Simulation summary

When a (112̄0)-oriented surface of As1 Ga1 In1 Sb1 (space group R3m) (8.8 Å film) is calculated with DFT-PBE, the electron affinity is 3.97 eV.
We ran DFT-PBEsol on Mg6S4TeSe (space group P3) and found that its formation energy is -1.27 eV per atom.
When Cs4 F12 Pb3 Sn1 (space group Im3̄m) is calculated with DFT-PBE, the calculated band gap is 2.19 eV.
We ran PET-MAD-S 1.6 (machine-learned potential) on a neutral B vacancy (site 2 of 2) in LiB4Ge (space group Pmmm) (24-atom cell, from the pure elements) and found that its formation energy is 1.53 eV.
We ran PET-MAD-S 1.6 (machine-learned potential) on Si3 Sn1 (space group Fmm2) and found that its shear modulus (Hill average) is 33.11 GPa, its Young's modulus (Hill average) is 85.50 GPa, its Poisson's ratio (Hill average) is 0.291, its longitudinal speed of sound in a polycrystal is 5.746 km/s, its transverse speed of sound in a polycrystal is 3.120 km/s and its elastic Debye temperature is 355.5 K.
We ran PBE0 on a neutral oxygen vacancy defect (next to 4 Mg and 2 Zn) in Mg3 O4 Zn1 (space group Pm3̄m) (32-atom cell) and found that its calculated widest gap near the Fermi level is 3.860 eV and its calculated gap between filled and empty levels is 3.860 eV.
When a (010)-oriented surface of As3 Ga2 In1 (space group Imm2) (12.5 Å film) is calculated with PBE+D3 (remark: doubtful: it includes the strain energy of another functional's geometry), the surface energy is 0.77 J/m².
We ran HSE03 on the (11-20) surface of GeSi2 (space group P3m1) (7.8 Å film, hydrogen-capped) and found that its ionization energy is 4.98 eV.
When a (101̄0)-oriented surface of Hf1 N1 (space group P6₃/mmc) (5.5 Å film) is calculated with DFT-PBEsol (remark: doubtful: it includes the strain energy of another functional's geometry), the surface energy is 2.29 J/m².
When Ti4Ta2NbMoC8 (space group Pm) is calculated with DFT-r2SCAN, the formation energy is -0.81 eV per atom.
When a (0001)-oriented surface of β-Ge₃N₄ (4.6 Å film) is calculated with PBE+D3, the ionization energy is 6.11 eV.
Experimentally, bulk SiO2 (P42/mnm) has an optical gap of 8.75 eV (single crystal, 290 K, optical absorption threshold). We ran WC on the (0001) surface of alpha-quartz SiO2 (space group P3221) (9.1 Å film) and found that its calculated smallest direct gap is 4.031 eV.
We ran DFT-PBEsol on a (010)-oriented surface of Ge1 Si1 (space group Imm2) (19.4 Å film, hydrogen-capped) and found that its electron affinity is 3.99 eV.
We ran DFT-PBE on a sheet of GeSSe (remark: doubtful) and found that its ionization energy is 5.93 eV.
We ran DFT (LDA) on a sheet of 1T-TiSe2 (space group P-3m1) (3 layers) and found that its work function is 5.64 eV.
We ran DFT (LDA) on Mo1 N2 W1 (space group P3m1) and found that its lowest optical phonon at the zone centre (negative if imaginary) is 91.43 cm⁻¹.
When a (101̄0)-oriented surface of F6 K2 Ti1 (space group P3̄m1) (10.1 Å film) is calculated with DFT-PBE, the ionization energy is 7.47 eV.
When a two-dimensional structure of epsilon-InSe (2 layers) is calculated with optB88-vdW, the cleavage energy is 0.32 J/m².
When a (001)-oriented surface of stranskiite (CuZn₂As₂O₈) (18.8 Å film) is calculated with PBE+D3(BJ) (remark: doubtful: it includes the strain energy of another functional's geometry), the surface energy is 0.47 J/m².
When the (100) surface of Cu3Al2 (space group C2/m) (10.6 Å film) is calculated with DFT-PBEsol, the mean distance to the nearest neighbour is 2.486 Å, the distance between the film's outermost nuclei is 9.088 Å and the shortest distance between two atoms is 2.476 Å.
When Cd3ZnSe4 (space group P3m1) is calculated with HSE06@PBE, the calculated smallest direct gap is 1.509 eV.
As measured, bulk As2 Ca1 Pd2 (ThCr2Si2 type, collapsed tetragonal, I4/mmm) has a band gap of 0 eV (a metal, no gap). When a (100)-oriented surface of As2 Ca1 Pd2 (space group I4/mmm) (4.3 Å film) is calculated with DFT (LDA), the calculated band gap is 0.00 eV.
We ran DFT-PBEsol on a two-dimensional structure of Bi2 Sb2 Se3 Te3 (remark: doubtful) and found that its ionization energy is 5.63 eV.
We ran PBE0@PBE on a two-dimensional structure of Sb2 Se2 Te1 and found that its calculated band gap is 1.79 eV.
We ran DFT-PBEsol on the (100) surface of AgCuIn4 (space group I422) (13.5 Å film) and found that its mean distance to the nearest neighbour is 2.737 Å, its distance between the film's outermost nuclei is 12.29 Å and its shortest distance between two atoms is 2.671 Å.
We ran DFT-r2SCAN on Ga2Al2Se3S3 (space group Cm) and found that its calculated band gap is 1.26 eV.
When a two-dimensional structure of S1 Se3 Sn2 (space group Pm) (1 layer) is calculated with PBE+D3(BJ) (remark: doubtful), the ionization energy is 6.10 eV.
When a two-dimensional structure of Bi1 Cl1 Te1 (space group P6₃mc) (3 layers) is calculated with SevenNet-l3i5+D3(BJ) (machine-learned potential), the cleavage energy is 0.28 J/m².
We ran DFT-PBEsol on a (100)-oriented surface of Ni3 Pt2 (space group C2/m) (7.5 Å film) and found that its work function is 5.11 eV.
We ran WC on Al3 B2 N8 Sc3 (space group Pm) and found that its electron effective mass is 0.45 electron masses.
When La5Y3O8H8 (space group P-4m2) is calculated with MACE-MPA-0 (machine-learned potential), the volume is 14.4 Å³ per atom.
We ran PBE+D3(BJ) on an antimony dopant on a vanadium site (next to 6 S) in S7 Se1 V2 W2 (space group Pm) (1 in 4) and found that its lattice constant a is 5.638 Å, its lattice constant b is 3.231 Å, its lattice constant c is 11.90 Å, its mean distance from the doped site to its 6 nearest neighbours is 2.555 Å and its change in volume per atom is 4.778 %.